Calculated properties

Crystal, Space group, Case, Method, Computed band gap [eV], experiment
ordered HfS0.5Se1.5, "P3m1, #156", (0001) in-plane biaxial strain of -2%, HSE06, 0.9, "unstrained HfS0.5Se1.5 (alloy, P-3m1): band gap 1.35 eV (300 K, optical absorption edge)"
ordered In0.25Sc0.25Al0.5N, "P3m1, #156", keeping the InGaAl2N4 lattice, HSE06, 2.9, -